First-principles data

| Compound | Space group | Method | ΔHf [eV per atom] | observed |
|---|---|---|---|---|
| Ti₇NbS₂₄ | Cm, No. 8 | r2SCAN+rVV10 | -1.14 | - |
| Y3ZnGa2 | Cmcm | r2SCAN | -0.61 | - |
| RhCu7 | Fm-3m | r2SCAN | 0.00 | - |
| Ca₃Au₂Bi₂ | Immm, No. 71 | r2SCAN+rVV10 | -0.80 | - |
| Ag3AsO4 | P-43n | HSE06 | -0.68 | formation enthalpy -634 kJ/mol (powder, 298 K, tabulated standard enthalpy) |
| ScSb24As7S48 | Cm | r2SCAN+D4 | -0.32 | - |
| ordered TaW₂.₅Mo₂.₅ | C2/m, No. 12 | r2SCAN | -0.07 | - |
| TaMoB | Cmcm, No. 63 | r2SCAN | -0.60 | - |
| CrVO4-type vanadium(III) orthophosphate | Cmcm, No. 63 | r2SCAN+U | -2.57 | - |
| NdPdSn | P-62m | BEEF-vdW | -0.88 | - |
| SrCa(O2)2 | C2/m | r2SCAN | -2.08 | - |
| half-Heusler HfCoBi | F-43m, No. 216 | r2SCAN+rVV10 | -0.34 | - |
| CdTiNb₂O₈ | P2, No. 3 | r2SCAN | -2.75 | - |
| Pb₂Bi₂Te₄S | P-3m1, No. 164 | HSE06+D3 | -0.36 | - |
| olivine MgNiSiO₄ | - | r2SCAN+U+rVV10 | -2.58 | - |
| Ba₂SbH | P4/nmm, No. 129 | r2SCAN+rVV10 | -1.12 | - |
| L12 scandium trialuminide | - | r2SCAN | -0.48 | formation enthalpy -174 kJ/mol (L12 ordered cubic, 300 K) |
| RbCu3S2 | C2/m | r2SCAN+rVV10 | -0.57 | - |
| SrZn₇O₈ | P3m1, No. 156 | HSE06 | -1.64 | - |
| ordered Mg₀.₅Hg₀.₂₅Zn₀.₂₅Se | I-42m, No. 121 | r2SCAN | -1.00 | - |
| PrVO₃ | P2₁/c, No. 14 | r2SCAN+U | -3.19 | - |
| Ca₂Cu₂Sn₃ | Cmcm, No. 63 | r2SCAN | -0.42 | - |
| Sr4BiO6 | R-3c | r2SCAN | -2.46 | - |
| Hf5ZrC4 | C2/m | r2SCAN | -0.85 | - |